Simulation summary

crystal & space group & system & functional & remark & result & expt. \\
\hline
2H-WSe$_{2}$ & - & at 4 GPa & GFN1-xTB (tight binding) & - & lowest optical phonon at the zone centre (negative if imaginary) 34.42 cm⁻¹ & - \\
Hf3TiS8 & P-3m1 & - & rVV10 & without LO-TO splitting & top optical phonon 328 cm-1 & - \\
rhombohedral CdEuSTe & R3m, no. 160 & - & DFT-PBE & - & energy of formation -1.10 eV/atom & - \\
MnSe & R-3m & on the lattice of MnS & PBEsol+U & - & largest spin moment on one atom 4.416 μB & - \\
tetragonal TaAlO$_{4}$ & P$\bar{4}$2$_{1}$m, no. 113 & - & BLYP & doubtful: it includes the strain energy of another functional's geometry & energy of formation -3.03 eV/atom & - \\
tetragonal GaBiO$_{3}$ & I4/mcm, no. 140 & at 9 GPa & PET-MAD-S 1.6 (machine-learned potential) & - & volume 11.0 Å³/atom & - \\
orthorhombic NiPtPdMn & Pmmm, no. 47 & - & DFT-PBE & - & volume 13.9 Å³/atom & - \\
orthorhombic CaI$_{2}$ & Pnnm, no. 58 & - & DFT (r2SCAN) & - & hole mass (harmonic mean over directions) 0.708 m_e & - \\
orthorhombic AsSb & Cmc2$_{1}$, no. 36 & - & PW91 & doubtful & density of states within about 0.2 eV of the Fermi level 0.098 states/eV per atom & - \\
trigonal InBNP & P3m1, no. 156 & - & PBE+D4 & - & elastic constant C44 47.73 GPa; Poisson's ratio (Hill average) 0.259; longitudinal speed of sound in a polycrystal 6.739 km/s; transverse speed of sound in a polycrystal 3.842 km/s; elastic Debye temperature 529.6 K & - \\
tetragonal AlGa$_{2}$InAs$_{4}$ & P$\bar{4}$m2, no. 115 & -3.6% uniaxial strain along [100] & PW91 & - & energy relative to the unstrained cell 10.36 meV/atom; uniaxial stress, positive in tension -3.679 GPa & - \\
ScGaO3 & R3c & -2% uniaxial strain along [0001] & DFT-PBEsol & - & lattice constant a 5.198 Å; lattice constant c 13.46 Å; density 5.144 g/cm³; mean distance to the nearest neighbour 1.959 Å; shortest distance from Ga to its first shell of neighbours 1.934 Å; longest distance from Ga to its first shell of neighbours 2.091 Å & - \\
orthorhombic Ni$_{3}$Fe$_{5}$ & Cmmm, no. 65 & - & DFT (r2SCAN) & doubtful: it includes the strain energy of another functional's geometry & energy of formation 0.09 eV/atom & - \\
monoclinic HfSiO$_{4}$ & P2, no. 3 & - & DFT (r2SCAN) & - & volume 18.4 Å³/atom & HfSiO4 (I41/amd): volume 10.73 Å³/atom (diffraction) \\
TaSe$_{2}$ & - & freestanding sheet, on the lattice of TaS2 & DFT-PBEsol & - & mean distance to the nearest neighbour 2.571 Å; height between the outermost atoms 3.412 Å; mean distance from the Se site to its 3 nearest neighbours 2.571 Å & - \\
hexagonal ordered GaSe$_{0.5}$S$_{0.5}$ & P$\bar{6}$m2, no. 187 & -2.4% uniaxial strain along [1-100], other dimensions held & HSE06@PBE & - & calculated band gap 1.83 eV & - \\
tetragonal MnNb$_{2}$B$_{2}$ & P4/mbm, no. 127 & - & DFT-PBEsol & - & density 7.903 g/cm³; mean distance to the nearest neighbour 2.153 Å; lattice constant a 5.800 Å; lattice constant c 3.277 Å; mean distance from the Nb site to its 6 nearest neighbours 2.381 Å & - \\
2H-InCuO$_{2}$ & - & - & GW (G0W0 from PBEsol) & - & calculated smallest direct gap 1.889 eV & - \\
BiScO3 & R3c & on the lattice of BiFeO3 & hybrid DFT (HSE06) & - & calculated smallest direct gap 4.172 eV & - \\
SnS & - & freestanding sheet & hybrid DFT (HSE06) & - & calculated band gap 1.60 eV & - \\
tetragonal YGa$_{2}$InN$_{4}$ & P$\bar{4}$2m, no. 111 & - & hybrid DFT (HSE06) & - & calculated smallest direct gap 2.493 eV & - \\
rhombohedral ScSbSe$_{2}$Te & R3m, no. 160 & - & PBE+D3(BJ) & - & mean electron mass 1.35 m_e & - \\
InGaPAs & R3m & +1.5% uniaxial strain along [11-20] & DFT-PBE & - & energy relative to the unstrained cell 1.494 meV/atom; uniaxial stress, positive in tension 1.306 GPa & - \\
trigonal ordered ZnS$_{0.5}$Se$_{0.5}$ & P3m1, no. 156 & +1% biaxial strain in the (0001) plane & rVV10 & - & volume 22.1 Å³/atom & - \\
c-BP & - & +1.5% biaxial strain in the (001) plane & DFT-PBE & - & static permittivity 9.3 & unstrained BP (zincblende, F-43m): static permittivity 11 (300 K) \\
monoclinic NbTaAsP & Pc, no. 7 & - & RPBE & - & calculated band gap 0.00 eV & - \\
monoclinic GeSi$_{2}$N$_{4}$ & Cc, no. 9 & -2.25% biaxial strain in the (001) plane & mBJ & doubtful & hole mass (harmonic mean over directions) 1.422 m_e & - \\
Sb & - & freestanding sheet & PET-OMat-S (machine-learned potential) & - & lowest optical phonon at the zone centre (negative if imaginary) 161.3 cm⁻¹ & - \\
rhombohedral ordered Ge$_{0.25}$Si$_{0.75}$ & R3m, no. 160 & - & DFT-PBE & - & calculated band gap 0.56 eV & - \\
monoclinic Al$_{2}$In$_{5}$N$_{7}$ & C2, no. 5 & - & DFT (r2SCAN) & - & calculated smallest direct gap 0.955 eV & - \\
trigonal Pt$_{2}$Pd$_{3}$Ge$_{2}$Sn$_{3}$ & P3m1, no. 156 & - & DFT-PBEsol & - & density of states within about 0.2 eV of the Fermi level 0.481 states/eV per atom & - \\
tetragonal V$_{2}$TiBaO$_{8}$ & I$\bar{4}$m2, no. 119 & - & DFT (r2SCAN) & doubtful & hole mass (harmonic mean over directions) 1.519 m_e & - \\